{"compound": "calcium thioaluminate", "space_group": "I-4, no. 82", "method": "hybrid DFT (HSE06)", "calculated minimum direct energy gap [eV]": 5.13, "density [g cm⁻³]": 2.24, "energy relative to competing phases [meV atom⁻¹]": 47, "measured": "CaAl2S4 (Fddd): optical gap = 4.83 eV (at 13 K, by optical absorption, on a single crystal)"}
{"compound": "Cs2FeO3", "space_group": "C2/c", "method": "r²SCAN+U", "calculated minimum direct energy gap [eV]": 0.95}
{"compound": "sodium antimonite", "space_group": "C2/c, no. 15", "method": "r²SCANh", "calculated minimum direct energy gap [eV]": 2.46, "calculated E_gap with SO coupling [eV]": 2.40, "density [g cm⁻³]": 4.76, "energy relative to competing phases [meV atom⁻¹]": 18}
{"compound": "K4PdSe5", "space_group": "Pmma, no. 51", "method": "hybrid DFT (HSE06)", "calculated minimum direct energy gap [eV]": 1.70}
{"compound": "Tl4OBr2", "space_group": "I4/mmm", "method": "hybrid DFT (HSE06)", "calculated minimum direct energy gap [eV]": 1.05}
{"compound": "lithium hydroxide", "space_group": "P1, no. 1", "method": "hybrid DFT (HSE06)", "calculated minimum direct energy gap [eV]": 6.52}
{"compound": "trisodium borate", "space_group": "R-3c, no. 167", "method": "hybrid DFT (HSE06)", "calculated minimum direct energy gap [eV]": 3.94}
{"compound": "CuFe7O12", "space_group": "C2, no. 5", "method": "r²SCAN+U", "calculated minimum direct energy gap [eV]": 1.21}
{"compound": "Rb5In4I9", "space_group": "I4/mmm, no. 139", "method": "DFT (r2SCAN)", "calculated minimum direct energy gap [eV]": 2.63}
{"compound": "Cs2AgCl4", "space_group": "P4/mmm, no. 123", "method": "HSEsol", "calculated minimum direct energy gap [eV]": 1.72, "density [g cm⁻³]": 3.27, "energy relative to competing phases [meV atom⁻¹]": 10}
{"compound": "Cs2Hg5Br2Cl10", "space_group": "C2/m, no. 12", "method": "hybrid DFT (HSE06)", "calculated minimum direct energy gap [eV]": 3.50}
{"compound": "Mg4Mn2As2Te3", "space_group": "I-4m2", "method": "hybrid DFT (HSE06)", "calculated minimum direct energy gap [eV]": 1.91}
{"compound": "PaSiN3", "space_group": "Pnma, no. 62", "method": "hybrid DFT (HSE06)", "calculated minimum direct energy gap [eV]": 2.51}
{"compound": "Ra3Fe4CrO12", "space_group": "C2, no. 5", "method": "PBE+U", "calculated minimum direct energy gap [eV]": 1.92}
{"compound": "yttrium chromate(VI)", "space_group": "R32, no. 155", "method": "r²SCAN+U", "calculated minimum direct energy gap [eV]": 2.84}
{"compound": "YAcSeS2", "space_group": "Pnma, no. 62", "method": "hybrid DFT (HSE06)", "calculated minimum direct energy gap [eV]": 1.64}